Zr2Sc16As6P9S3 (P1) (far pair) was studied in optPBE-vdW, where its density of states within about 0.4 eV of the Fermi level equals 0.290 states/eV per atom.
Within r2SCAN+D3(BJ), Hf<sub>2</sub>Te<sub>6</sub>Ti (No. 162) is found to have a density of states within about 0.4 eV of the Fermi level of 0.377 states/eV per atom and an energy of mixing from TiTe2 and HfTe2 in the P-3m1 structure of 10.34 meV/atom.
InMnPd<sub>6</sub> (No. 123) was studied in optB86b-vdW, where its density of states within about 0.4 eV of the Fermi level equals 0.856 states/eV per atom, its spin polarisation near the Fermi level equals 4.80 % and its largest spin moment on one atom equals 3.794 μB.
As measured, Al8Fe4Sc (I4/mmm) has an ordered moment of 1.23 μB (single crystal, for Fe, 8 K, single-crystal neutron diffraction). Al<sub>8</sub>Fe<sub>4</sub>Sc (No. 139) was studied in PBEsol, where its density of states within about 0.4 eV of the Fermi level equals 0.575 states/eV per atom, its spin polarisation near the Fermi level equals -20.93 % and its largest spin moment on one atom equals 1.340 μB.
Within vdW-DF2, Co substituting for Al in MoAl12 (Im-3) (4.17% Co) (remark: doubtful: this method may have relaxed the cell to another structure than the given one) is found to have a density of states within about 0.4 eV of the Fermi level of 0.426 states/eV per atom.
Lanthanum incorporated on the niobium sublattice in A15 AuNb<sub>3</sub> (8.33% La substitution) was studied in r2SCAN+SOC, where its density of states within about 0.4 eV of the Fermi level equals 0.962 states/eV per atom.
Within rVV10, chlorine incorporated on the sulfur sublattice (site 1 of 4) in S<sub>4</sub>Se<sub>4</sub>SnW<sub>3</sub> (No. 6) (sublattice concentration 1/8) is found to have a density of states within about 0.4 eV of the Fermi level of 0.314 states/eV per atom.
Within r2SCAN, a neutral Si-on-Ni antisite in Hf2NiSi3 (Fmmm) (36-atom cell) is found to have a density of states within about 0.4 eV of the Fermi level of 0.300 states/eV per atom.
Within OFR2, Au<sub>5</sub>BiMg (No. 123) is found to have a density of states within about 0.4 eV of the Fermi level of 0.359 states/eV per atom.
Within r2SCAN-L, antimony incorporated on the germanium sublattice in CuGe<sub>2</sub>Mg<sub>3</sub>Sc<sub>3</sub> (No. 157) (sublattice concentration 1/6) is found to have a density of states within about 0.4 eV of the Fermi level of 0.539 states/eV per atom.
CoSiZr (No. 62) was studied in r2SCAN+rVV10, where its density of states within about 0.4 eV of the Fermi level equals 0.652 states/eV per atom.
Iridium incorporated on the aluminum sublattice in 211 MAX phase AlCTi<sub>2</sub> (12.5% Ir substitution) was studied in vdW-DF3-opt1, where its density of states within about 0.4 eV of the Fermi level equals 0.535 states/eV per atom.
Pb substituting for As in LiRaAgAs2 (I-4m2) (1 in 10) was studied in SOGGA11, where its density of states within about 0.4 eV of the Fermi level equals 0.238 states/eV per atom.
Nb<sub>2</sub>Pd<sub>9</sub>Pt (No. 123) was studied in LDA, where its density of states within about 0.4 eV of the Fermi level equals 0.534 states/eV per atom.
Magnesium incorporated on the bismuth sublattice (site 1 of 2) in rhombohedral barium bismuthate (25% Mg substitution) was studied in PBEsol, where its density of states within about 0.4 eV of the Fermi level equals 0.052 states/eV per atom.
In experiments on Fe5Si3 (D8_8 (Mn5Si3 type), P63/mcm), the ordered moment is 1.55 μB (for Fe, 0 K, 6g site). Within HSE06, Fe<sub>5</sub>Si<sub>3</sub> (No. 229) is found to have a density of states within about 0.4 eV of the Fermi level of 0.260 states/eV per atom, a spin polarisation near the Fermi level of 66.35 % and a largest spin moment on one atom of 3.271 μB.
MgTiCu4 (P4/mmm) was studied in PBEsol+SOC, where its density of states within about 0.4 eV of the Fermi level equals 0.576 states/eV per atom, its largest spin moment on one atom equals 0.298 μB and its largest orbital moment on one atom, in size equals 0.003 μB.
Within r2SCAN, a neutral missing manganese atom (next to 2 Co, 4 Ni and 6 Pd) in CoMn<sub>2</sub>Ni<sub>3</sub>Pd<sub>2</sub> (No. 25) (supercell of 32 atoms) is found to have a density of states within about 0.4 eV of the Fermi level of 0.685 states/eV per atom, a spin polarisation near the Fermi level of -51.15 %, a net spin moment of the cell of 45.09 μB and a largest spin moment on one atom of 3.985 μB.
Bi<sub>2</sub>CoNiZr<sub>2</sub> (No. 115) was studied in HISS, where its density of states within about 0.4 eV of the Fermi level equals 0.297 states/eV per atom.
Within BEEF-vdW, TiPd2 (I4/mmm) is found to have a density of states within about 0.4 eV of the Fermi level of 0.652 states/eV per atom.
Within r2SCAN-L, sodium incorporated on the silicon sublattice in full-Heusler Co<sub>2</sub>MnSi (sublattice concentration 1/8) is found to have a density of states within about 0.4 eV of the Fermi level of 0.356 states/eV per atom, a spin polarisation near the Fermi level of 87.69 %, a net spin moment of the cell of 37 μB and a largest spin moment on one atom of 3.048 μB.
Al4Te3S (Pm-3m) was studied in r2SCAN-L, where its density of states within about 0.4 eV of the Fermi level equals 0.366 states/eV per atom.
Within PBEsol, Au<sub>2</sub>GaTe<sub>3</sub> (No. 9) is found to have a density of states within about 0.4 eV of the Fermi level of 0.367 states/eV per atom.
A neutral missing silicon atom (site 1 of 3) in AlCa<sub>2</sub>Rh<sub>3</sub>Si<sub>4</sub> (No. 115) (supercell of 30 atoms) was studied in HSE06, where its density of states within about 0.4 eV of the Fermi level equals 0.391 states/eV per atom.